Calculated properties

lithium indium oxide (No. 194) (at a pressure of 4 GPa) was studied in DFT-PBE, where its density equals 4.752 g/cm³, its mean distance to the nearest neighbour equals 1.866 Å and its shortest distance from In to another atom equals 2.203 Å.
Within PBE+U, Tl2Co2O3 (P43212) is found to have a calculated gap between filled and empty bands at the mesh's k-points, which can be wider than the band gap (0 if under 0.1 eV) of 0.85 eV.
Within DFT-r2SCAN, W2CuPt (No. 25) is found to have a density of 17.74 g/cm³, a mean distance to the nearest neighbour of 2.681 Å, a lattice constant a of 2.707 Å, a lattice constant b of 4.423 Å, a lattice constant c of 4.895 Å and a mean distance from the Cu site to its 12 nearest neighbours of 2.741 Å.
ZrRu2Nb2N5 (No. 44) (at a pressure of 10 GPa) was studied in MACE-MPA-0 (machine-learned potential), where its volume equals 10.5 Å³/atom.
LaIr3 (No. 166) (uniaxially strained by +2% along [1-100]) was studied in MACE-MPA-0 (machine-learned potential), where its volume equals 19.0 Å³/atom.
Within DFT-PBE, CuZr (No. 8) (ε_biax = +1.5% in the (010) plane) is found to have a longest distance from Cu to its first shell of neighbours of 3.319 Å and a strain normal to the (010) plane of -1.519 %.
Within DFT-PBEsol, PbSnSbCl (No. 160) is found to have a lowest optical phonon at the zone centre (negative if imaginary) of 58.24 cm⁻¹.
ordered Zr0.5Ti0.5As (No. 156) (P3m1 ordering, 23% unlike pairs) was studied in BLYP, where its energy of formation equals -0.99 eV/atom.
NbPbSi2Ge4 (No. 6) was studied in DFT (LDA), where its calculated band gap equals 0.00 eV.
Sr2FeO3Cl (No. 129) (uniaxially strained by -1.5% along [110]) was studied in DFT-PBEsol, where its volume equals 15.3 Å³/atom. Experiment gives unstrained Sr2FeO3Cl (P4/nmm) a volume of 15.72 Å³/atom (diffraction).
cubic aluminum phosphide was studied in rSCAN, where its calculated band gap equals 1.92 eV. When AlP (F-43m) is measured, the band gap is 2.45 eV (300 K, indirect absorption edge).
LiPdGa2 (No. 225) (ε_biax = +0.8% in the (001) plane) was studied in DFT-r2SCAN, where its lowest optical phonon at the zone centre (negative if imaginary) equals 141.5 cm⁻¹.
Pb2HfRuO6 (No. 87) was studied in DFT-PBE, where its net moment equals 0.20 μB/atom.
Within DFT-PBEsol, SrCu2Sb2 (No. 164) is found to have a volume of 23.9 Å³/atom.
A 2D form of ordered Ge0.5Sn0.5O was studied in DFT (LDA), where its ionization energy equals 5.38 eV.
Within DFT-r2SCAN, Sn4S3Te5 (Pm) is found to have a calculated band gap of 0.00 eV.